| formula | symmetry | method | result | experiment |
|---|---|---|---|---|
| Cr3 Na1 S8 V2 | Cm, monoclinic | r²SCAN | volume 18.2 Å³ per atom | - |
| Fe2 Ni1 O6 V1 | P2$_{1}$, monoclinic | r²SCAN | largest atomic moment 3.69 μB; magnetisation 0.00 T; lead of parallel spins over the best other order -181 meV per magnetic atom | - |
| Mn1 N2 Os1 | Pc, monoclinic | r²SCAN | largest atomic moment 2.94 μB; magnetisation 0.00 T; size of the spin polarisation at Fermi level 0.0 %; lead of parallel spins over the best other order -11 meV per magnetic atom | - |
| Cr5O12 | P622 | r²SCAN+U | calculated band gap 0.51 eV | - |
| K3 P1 | P6$_{3}$/mmc, hexagonal | an optimally tuned hybrid (PBE-based) | calculated excess of the least direct gap over the band gap, by the optimally tuned hybrid 0.07 eV; tuned share of exact exchange at short range 25.3 %; spread of the Wannier function that it's tuned on 3.62 Å² | - |
| I6 K2 Ni1 | P4/mnc, tetragonal | HSE06 | calculated band gap 0.47 eV | - |
| AgTe3 | P21212 | r²SCAN | volume 34.3 Å³ per atom | AgTe3 (R3m): volume 28.44 Å³/atom (diffraction) |
| Ga1 Nd1 Ni1 | P$\bar{6}$2m, hexagonal | PBE | shear modulus 22.9 GPa; Young's modulus 63 GPa | - |